Calculated properties

We ran PBEsol+DMFT on CoNi3Mn2 (P2/m) (on the lattice of CoNi3Al2) and found that its largest lasting moment of a d shell in the paramagnet is 3.408 μB and its largest instantaneous moment of a d shell is 3.591 μB.
We ran DFT-HSE06 on Ba3Sr3As2PBr3 (Cm) (+3.6% biaxial strain in the (010) plane, other dimensions held) and found that its computed smallest direct gap is 2.131 eV.
We ran DFT (LDA) on HgTe (F-43m) (-4.5% biaxial strain in the (001) plane, other dimensions held) (remark: without LO-TO splitting) and found that its top optical phonon is 147 cm⁻¹. In the lab, HgTe (zinc blende, F-43m) shows a highest zone-centre phonon of 116 cm⁻¹ (film, 1.5 K, resonant Raman scattering).
When MgBe2ZnSeS3 (Cm) is calculated with r²SCAN+D3(BJ)-ATM, the mean electron mass is 0.43 electron masses.
We ran DFT-PBEsol on Sr3BPO3 (P63/mmc) and found that its lowest optical phonon at the zone centre (negative if imaginary) is 61.21 cm⁻¹, its mean electronic relative permittivity is 4.877, its long-wavelength refractive index (mean over directions) is 2.208 and its birefringence (extraordinary less ordinary index) is -0.092.
We ran DFT-HSE06 on Ba2TiSnO6 (Fm-3m) (at 6 GPa) and found that its computed band gap is 4.89 eV.
We ran DFT-r2SCAN on Ru2Ge3 (P-4c2) (at 6 GPa) (remark: without LO-TO splitting) and found that its top optical phonon is 344 cm⁻¹.
When Si3Ge2Sn (I-4m2) is calculated with DFT-r2SCAN, the volume is 23.1 Å³ per atom.
We ran mBJ on Sr2Zr3O8 (C2/m) (remark: doubtful) and found that its hole mass (harmonic mean over directions) is 2.748 m_e.
We ran HISS+SOC on NaHClBr (Cm) and found that its computed smallest direct gap is 6.275 eV.
When BaTlSe6I (P-6m2) is calculated with SevenNet-0 (machine-learned potential) (remark: without LO-TO splitting), the top optical phonon is 290 cm⁻¹.
We ran DFT-HSE06 on CdPbSSe (P-6m2) and found that its volume is 24.9 Å³ per atom.
We ran optB86b-vdW on Hf2SnPtTe8 (P3m1) (remark: doubtful: it includes the strain energy of another functional's geometry) and found that its energy of formation is -0.52 eV per atom.
We ran DFT-r2SCAN on Rb2PbCd2S4 (C2/m) and found that its volume is 28.7 Å³ per atom.
We ran DFT-PBEsol on MgCdSe2 (Pmc21) and found that its lowest optical phonon at the zone centre (negative if imaginary) is 34.61 cm⁻¹, its mean lattice thermal conductivity at 300 K is 5.002 W/(m K) and its mean lattice thermal conductivity at 300 K with a single isotope of each element is 5.130 W/(m K).
We ran DFT-HSE06 on Al7P2As4Sb (R3m) and found that its computed smallest direct gap is 1.531 eV and its hole mass (harmonic mean over directions) is 0.295 m_e.
We ran revTPSS on Zr4AsC2S (P-6m2) and found that its volume is 15.8 Å³ per atom.
When Zr3Si3N8 (R-3m) is calculated with PET-OMat-S (machine-learned potential), the volume is 11.1 Å³ per atom.
We ran DFT-PBEsol on Ga3Al2P3Sb2 (R3m) and found that its volume is 23.5 Å³ per atom.
When Pt (P63/mmc) is calculated with DFT (LDA), the density of states within about 0.2 eV of the Fermi level is 1.704 states/eV per atom, the mean Fermi velocity is 3.443 10⁵ m/s and the energy relative to the fcc structure is 29.74 meV/atom.
When chalcopyrite MgGeAs2 is calculated with DFT-PBEsol, the computed smallest direct gap is 0.679 eV.
We ran DFT-r2SCAN on Hg2AgAlTe4 (I-42m) and found that its elastic constant C13 is 37.26 GPa, its elastic constant C33 is 53.97 GPa, its elastic constant C44 is 21.97 GPa, its Poisson's ratio (Hill average) is 0.339, its longitudinal speed of sound in a polycrystal is 3.120 km/s and its transverse speed of sound in a polycrystal is 1.538 km/s.
We ran HISS on Ti3TaMoAl (I4/mmm) and found that its density of states within about 0.4 eV of the Fermi level is 0.915 states/eV per atom.
We ran LDA+SOC on KIF2 (P63/mmc) (-1.5% biaxial strain in the (10-10) plane) and found that its volume is 23.1 Å³ per atom.
We ran DFT-PBEsol on Na2ScSbS4 (P2/m) (remark: doubtful) and found that its hole mass (harmonic mean over directions) is 0.387 m_e.
We ran DFT (LDA) on Zr3HfO8 (I-42m) and found that its computed smallest direct gap is 4.128 eV.
When Y3NiZn2Al3 (P-62m) is calculated with MACE-MPA-0 (machine-learned potential) (remark: without LO-TO splitting), the top optical phonon is 272 cm⁻¹.
When Sr3Ga2SnGe (Imm2) is calculated with DFT-r2SCAN, the density of states within about 0.2 eV of the Fermi level is 0.270 states/eV per atom.
When Ag2Te (P63/mmc) is calculated with DFT-PBEsol, the density is 8.793 g/cm³, the mean distance to the nearest neighbour is 2.906 Å, the lattice constant a is 5.033 Å, the lattice constant c is 5.912 Å and the mean distance from the Ag site to its 6 nearest neighbours is 2.906 Å. Experiment gives Ag2Te (α, monoclinic, P21/c) a density of 8.41 g/cm³.
When InTe (Cm) is calculated with rVV10, the volume is 37.1 Å³ per atom. Experimentally, InTe (Fm-3m) has a volume of 29.22 Å³/atom (diffraction).
When SrAgAuGe2 (I-4m2) is calculated with DFT-r2SCAN, the density of states within about 0.2 eV of the Fermi level is 0.295 states/eV per atom.
When SiBiSe3 (R-3) is calculated with LDA (VWN), the computed smallest direct gap is 0.589 eV.